Computed values

With r2SCAN, we obtain for orthorhombic NbFeGe (Pnma) a n(Ge 4p) per atom summed over filled states of 3.1 and a barycentre of the filled part of the Ge 4p band referenced to the Fermi energy of -4.02 eV.

With r²SCAN+rVV10, we obtain for monoclinic TlMnSbS3 (P2_1/m) a net magnetization of 0.0 μB/atom.

With r2SCAN, we obtain for orthorhombic La4PdAu3 (Pmm2) an avg. Bader vol. (La) of 23.7 Å3, an avg. Bader vol. (Pd) of 28.8 Å3 and an avg. Bader vol. (Au) of 31.4 Å3.

Calculations on cubic stannic pyrophosphate (Pa-3) with r2SCAN yield a distance to the convex hull of 49 meV/atom, a cohesive energy of 5.18 eV per atom, a volumetric mass density of 3.43 g/cm^3 and a formation energy E_f calculated with spin–orbit coupling (SOC) of -2.186 eV per atom.

With r2SCAN, we obtain for hexagonal Sc2HfZn6 (P6/mmm) an unscreened plasma energy of the conduction electrons of 4.68 eV, a minimum unscreened ħω_p over polarizations of 3.82 eV, a lowest plasmon frequency of 14.41 eV, a plasmonic quality factor −ε1/ε2 at 633 nm of 0.41, a solar absorptance at zero transmittance of 42 % and a visible light transmission (VLT) through a 10 nm film of 39 %.

With r2SCAN, we obtain for CoNi2Pd3 (Pmmn) an average Bader charge of Co of 0.41 e, an average Bader charge of Ni of 0.20 e and an average Bader charge of Pd of -0.27 e.

Calculations on orthorhombic Cu8O8(NO3) (Fmm2) with r2SCAN yield a dNN(N–O) of 1.25 angstrom and a dNN(Cu–O) of 1.87 angstrom.

Calculations on Sr5VN5 (Pbcm) with r2SCAN yield a band-gap shift per unit pressure of 24.1 meV/GPa, a calculated V(dE_g/dV) of -1.99 eV, a calculated dE_g^dir/d ln V of -2.93 eV and a hydrostatic bulk modulus of 82.5 GPa.

With r2SCAN, we obtain for MgPdIn4 (Cmcm) an unscreened plasma energy of the conduction electrons of 4.99 eV, a minimum unscreened ħω_p over polarizations of 4.24 eV, a lowest plasmon frequency of 11.81 eV, a plasmonic quality factor −ε1/ε2 at 633 nm of 0.76, a solar absorptance at zero transmittance of 24 % and a visible light transmission (VLT) through a 10 nm film of 14 %.

Calculations on cubic PtCuZnAl (F-43m) with r2SCAN yield a single-crystal elastic constant C11 of 178 GPa, a single-crystal elastic constant C12 of 164 GPa and a single-crystal elastic constant C44 of 91.1 GPa.

With r2SCAN, we obtain for tetragonal Y2Cu4AlGe3 (P-4m2) a single-crystal elastic constant C11 of 190 GPa, a single-crystal elastic constant C12 of 45.9 GPa, a single-crystal elastic constant C13 of 90.8 GPa, a single-crystal elastic constant C33 of 162 GPa, a single-crystal elastic constant C44 of 66.5 GPa and a single-crystal elastic constant C66 of 61.4 GPa.

Experiment gives KIO2F2 (Pca21) a volume of 17.53 Å³/atom (diffraction). With r2SCAN, we obtain for orthorhombic KIO2F2 (potassium difluorodioxoiodate) (Pca2_1) an atomic volume of 17 A^3/atom.

With r2SCAN, we obtain for rhombohedral TiRhIr2Al4 (R-3m) an atomic volume of 14 A^3/atom.

With r²SCAN+U, we obtain for triclinic MgV4O10 (P-1) an average Bader charge of Mg of 1.78 e, an average Bader charge of V of 2.23 e and an average Bader charge of O of -1.07 e.

Calculations on monoclinic Rb3CeSc2S6 (C2/m) with r²SCAN+rVV10 shifted to the HSE06 gap yield an index of refraction at 589 nm for light polarized perpendicular to the ab-plane of 2.05, a refractive index along the a axis at 589 nm of 2.17 and a refractive index along the b axis at 589 nm of 2.17.

With r2SCAN, we obtain for tetragonal Cu5Al2Si (I4/mmm) a n(Cu 3d) per atom summed over filled states of 9.7, a barycentre of the filled part of the Cu 3d band referenced to the Fermi energy of -3.97 eV, a n(Al 3p) per atom summed over filled states of 2.6, a barycentre of the filled part of the Al 3p band referenced to the Fermi energy of -4.73 eV, a n(Si 3p) per atom summed over filled states of 3.4 and a barycentre of the filled part of the Si 3p band referenced to the Fermi energy of -4.43 eV.